In2Si2O7 (space group C2/m), +2% uniaxial strain along [001] | PET-MAD-S 1.6 (machine-learned potential) | cell volume per atom 12 Å^3/atom; vs experiment: unstrained In2Si2O7 (C2/m): volume = 11.89 Å³/atom (300 K, diffraction)
Ba2MgSi (space group Amm2) | vdW-DF2 | cell volume per atom 39 Å^3/atom
HfTi3Si2C6 (space group P3m1), +0.75% biaxial strain in the (0001) plane | r2SCAN-L | cell volume per atom 13 Å^3/atom
BaAgO2 (space group Cmcm) | r2SCAN+D3(BJ) | cell volume per atom 18 Å^3/atom
BaGa5 (space group P6/mmm) | LDA | cell volume per atom 21 Å^3/atom
NaLiSrSiO4 (space group I-4) | PBEsol | cell volume per atom 12 Å^3/atom
MgCd3Se2Te2 (space group Amm2) | r2SCAN+D4 | cell volume per atom 31 Å^3/atom
V5Al (space group Cmmm) | TM | cell volume per atom 14 Å^3/atom